DFT results

tetragonal Al2YLaO6 [I-42m, tetragonal]; RPBE; harmonic average of the effective mass of holes over crystal directions: 1.121 m_0
monoclinic Al4In4NP7 [Cm, monoclinic]; LAK; harmonic average of the effective mass of holes over crystal directions: 0.345 m_0
hexagonal Zn9Co2K [P6/mmm, hexagonal], at 3 gigapascals; AM05 (remark: doubtful: the cell's symmetry or starting geometry may have kept it from a lower structure); electronic DOS in a window of about ±0.4 eV centered on the Fermi energy: 0.542 states/eV per atom
As2Sb2STe5, sheet; PBE (remark: doubtful); ionization potential: 5.20 eV
tetragonal Al2AsSb [P-4m2, tetragonal]; r²SCAN; average electron effective mass: 0.18 m_0
Heusler SnCo2Ti [Fm-3m, cubic], at 3 gigapascals; PBEsol; mean Fermi velocity ⟨v_F⟩: 2.951 10⁵ m/s; highest spin moment of any atom: 1.014 Bohr magnetons; vs expt.: SnCo2Ti (Fm-3m) at ambient pressure: ordered moment = 1.03 μB (for Co, Moment per Co)
CuZrWO6 [P42nm], +2% biaxial strain in the (110) plane; LDA+U; highest spin moment of any atom: 0.774 Bohr magnetons
delta3-MoN, uniaxial [0001] strain of -1%; PBE (remark: doubtful); strain energy E_s: 2.046 meV/atom